DFT results

When bismuth-I (0001) (15.3 Å thick film) is calculated with LDA, the E_vac − E_F is 4.3 eV. Experiment gives Bi (R-3m) a work function of 4.22 eV (relatively uncertain value, photoemission). We ran LDA on a sheet of TiOBr [Pmmn] (2 layers) and found that its E_vac − E_F is 5.2 eV. We ran PBE on tantalum monoboride (001) [Fm-3m] (4.6 Å thick film) and found that its E_vac − E_F is 4.6 eV. Measurements on TaB (Cmcm) find a work function of 2.89 eV. We ran r²SCAN+rVV10 on a film with its surfaces parallel to the (10-10) planes of hafnium (roughly 11 angstroms thick) and found that its E_vac − E_F is 4.0 eV. When Br at the Te position (Br(Te)) (site 1 of 3) in a sheet of ordered Sb2S1.5Te1.5 (site fraction 1/6) is calculated with RPBE (remark: doubtful), the E_vac − E_F is 4.7 eV. We ran rev-vdW-DF2 on epsilon-Hf3N2 (11-20) (8.0 Å thick film) and found that its E_vac − E_F is 3.4 eV. We ran PBEsol on the (100) surface of PaSb2 [P4/nmm] (6.4 Å film) and found that its E_vac − E_F is 3.9 eV. When ordered W0.5Mo0.5N (100) [Pmm2] (4.3 Å thick film) is calculated with PBEsol, the E_vac − E_F is 4.3 eV. When a two-dimensional crystal of HfSnSe2Te2 [Pm] (2 monolayers) is calculated with optB88-vdW (remark: doubtful), the E_vac − E_F is 5.3 eV. We ran LDA on a sheet of MoSeTe [R3m] (4 layers) (remark: doubtful) and found that its E_vac − E_F is 5.7 eV. When pyrite-type nickel diphosphide (001) (13.5 Å thick film) is calculated with PBEsol, the E_vac − E_F is 5.0 eV. We ran LDA on the (001) surface of Ag [Fm-3m] (10.4 Å film) and found that its E_vac − E_F is 4.6 eV. When the (001) surface of Ag (Fm-3m) is measured, the work function is 4.64 eV (fcc, single crystal, (001) face). When cobalt diphosphide (010) [P21/c] (8.3 Å thick film) is calculated with PBE, the E_vac − E_F is 5.2 eV. We ran PBE on Sn substituting for Sb (next to 6 Te) in a sheet of GeSb2SeTe3 (12.5% Sn) (remark: doubtful) and found that its E_vac − E_F is 4.2 eV. When a two-dimensional crystal of SbInSeTe2 [R3m] (3 monolayers) is calculated with PBEsol+D3(BJ) (remark: doubtful), the E_vac − E_F is 4.3 eV. We ran AM05 on the (11-20) surface of hexagonal WO3 [P6/mmm] (5.0 Å film) and found that its E_vac − E_F is 5.6 eV. Experiment gives WO3 (phase not stated) a work function of 6.7 eV (approximate, oxide layer formed on WSe2). When GdPt3 (111) [Pm-3m] (4.7 Å thick film) is calculated with r²SCAN, the E_vac − E_F is 3.9 eV. When Sb at the Te position (Sb(Te)) in a sheet of HfSeTe (site fraction 1/12) is calculated with PBEsol, the E_vac − E_F is 4.8 eV. We ran r²SCAN on a sheet of TaS2 and found that its E_vac − E_F is 6.1 eV. When Ta2WMo2 (010) [Fmmm] (9.1 Å thick film) is calculated with r²SCAN, the E_vac − E_F is 4.7 eV. We ran WC on the (010) surface of Fe3Pd [Cmmm] (4.2 Å film) and found that its E_vac − E_F is 4.7 eV. We ran r²SCAN on a neutral Ti-site vacancy (V(Ti)) in a sheet of SnMgTiTe4 (supercell of 28 atoms) (remark: doubtful) and found that its E_vac − E_F is 5.3 eV. When tellurium-I (0001) (15.9 Å thick film) is calculated with PBEsol, the E_vac − E_F is 4.5 eV. In experiments on Te (hexagonal, P3121), the work function is 4.95 eV. When the (100) surface of ZrTa2C3 [P21/m] (5.5 Å film) is calculated with PBEsol, the E_vac − E_F is 3.6 eV. When the (0001) surface of alpha-Ti [P63/mmc] (11.3 Å film) is calculated with LDA, the E_vac − E_F is 4.7 eV. Experimentally, it has a work function of 4.45 eV ((0001) face). When RuIrNiCu (110) [Pmm2] (4.4 Å thick film) is calculated with PBE, the E_vac − E_F is 5.0 eV. When a sheet of H2FeO2 [P-3m1] (3 layers) is calculated with rev-vdW-DF2, the E_vac − E_F is 2.1 eV. We ran PBEsol on ZrTiC (11-20) [R3m] (8.0 Å thick film) and found that its E_vac − E_F is 3.0 eV. We ran PBE on palladium monosilicide (001) [P4/nmm] (20.1 Å thick film) and found that its E_vac − E_F is 4.0 eV. We ran PBEsol on Nb3MoCN2 (100) [I4mm] (4.4 Å thick film) and found that its E_vac − E_F is 3.6 eV. When the (110) surface of LiMg2Ag [Fm-3m] (7.1 Å film) is calculated with r²SCAN+rVV10, the E_vac − E_F is 3.9 eV. When the (101) surface of Zr2Ir [I4/mcm] (6.4 Å film) is calculated with PBEsol, the E_vac − E_F is 3.9 eV.